Computed values

crystal, space group, theory, average volume per atom [A^3/atom], lab value
Ca8Mg2In, Imm2, PBEsol, 34.6, -
AsSe2, C2/m, rVV10, 25.9, -
Ni-Ag-Cu compound NiAgCu3, Cm, EAM (force field), 13.1, -
Fe4Co3NiPt4, Imm2, PBEsol, 12.5, -
rock-salt zinc selenide, -, HISS, 18.7, ZnSe (F-43m): volume 22.55 Å³/atom (diffraction)
calcium zirconate (CaZrO3), R-3, HSE06, 13.6, CaZrO3 (Pm-3m): volume 12.99 Å³/atom (diffraction)
Cs2AgPbBrCl5, I4, r2SCAN, 31.6, -
tantalum niobium nickel silicide (Ta3NbNi2Si4), Cm, BEEF-vdW, 14.2, -